Simulation summary

| crystal | space group | case | method | remark | result | lab value |
|---|---|---|---|---|---|---|
| triclinic V2O5·3H2O | No. 1 | - | DFT-r2SCAN | - | calculated VBM–CBM gap 1.85 eV | - |
| rhombohedral cadmium gallium selenide (CdGa2Se4) | No. 146 | - | r2SCAN+rVV10 | - | shear modulus 18 GPa; E-modulus 46 GPa | - |
| tetragonal Zr2MoAl3 | No. 123 | - | DFT-r2SCAN | - | volume 17.8 Å^3/atom | - |
| TiCuGe | I4/mmm | (112) surface, slab: large | RPBE | - | Ead of H using RPBE -0.26 eV | - |
| orthorhombic LaTiS3 | No. 62 | He at an interstitial site (He(i)) | DFT-r2SCAN | - | interstitial helium binding energy -1.46 eV; V(host + one He atom) − V(host) 14.4 Å³; change in total magnetic moment of the cell on adding one He atom 0.00 μ_B | - |
| tetragonal ThV2SiCP | No. 123 | - | DFT-r2SCAN | - | shear modulus 125 GPa; E-modulus 304 GPa | - |
| triclinic KMnW2O8 | No. 2 | - | DFT-r2SCAN | - | ΔEf -2.29 eV per atom | - |
| orthorhombic KNb13O33 | No. 47 | - | DFT-PBEsol | - | calculated density 4.17 g/cc; E_compound − E_competing phases 21 meV atom⁻¹ | - |
| Co2RhPt | Cmcm | - | DFT-r2SCAN | - | ΔEf -0.10 eV per atom | - |
| orthorhombic beryllium telluride (BeTe) | No. 58 | - | r2SCAN+rVV10 | - | calculated Eg (direct) 2.47 eV | BeTe (F-43m): smallest direct gap 4.2 eV |
| rhombohedral LaMg3Sb3(11-23) | No. 148 | - | r2SCAN+rVV10 | - | γ_surf 0.57 J/m² | - |
| zinc-blende GaSb | F-43m | - | r2SCAN+rVV10 | - | volume 28.5 Å^3/atom | - |
| Cd5ZnO6 | C2/m | (11-1) surface | DFT-r2SCAN | - | γ_surf 1.05 J/m² | - |
| orthorhombic MnO(PO4) | No. 62 | - | r2SCAN+U | - | volume 11.0 Å^3/atom | - |
| triclinic MoZn4In7Sn4Sb15Br | No. 1 | - | DFT-HSE06 | - | calculated VBM–CBM gap 0.29 eV | - |
| tetragonal Hf3Si3As2Te | No. 129 | - | DFT-r2SCAN | - | ΔEf -0.76 eV per atom | - |
| orthorhombic Ni22Ge7Se4 | No. 38 | - | r2SCAN+rVV10 | the magnetic order is undecided | magnetic moment 0.01 μB/atom | - |
| orthorhombic BeAl2B2 | No. 65 | - | DFT-r2SCAN | - | shear modulus 108 GPa; E-modulus 263 GPa | - |
| monoclinic Co6Ir4Zn2Ga7Al(001) | No. 12 | - | DFT-PBEsol | - | γ_surf 1.83 J/m² | - |
| trigonal Mo6O17 | No. 164 | - | r2SCAN+rVV10 | - | magnetic moment 0.00 μB/atom | - |
| orthorhombic CsSc4SnO2Te2 | No. 38 | - | DFT-r2SCAN | - | volume 25.5 Å^3/atom | - |
| orthorhombic CaLa3Ga4 | No. 59 | - | DFT-PBEsol | - | volume 26.2 Å^3/atom | - |
| Ag2TeO4 | Fd-3m | - | DFT-r2SCAN | - | shear modulus 12 GPa; E-modulus 34 GPa | - |
| CeMnGe | P4/nmm | - | DFT-r2SCAN | - | maximum local magnetic moment 3.80 μ_B; magnetization 0.00 T; absolute spin polarisation at the Fermi level 0.00 %; energy change from FM to the most stable non-FM ordering -126 meV per magnetic atom | ordered moment 3.15 μB (for Mn, 2 K, neutron powder diffraction) |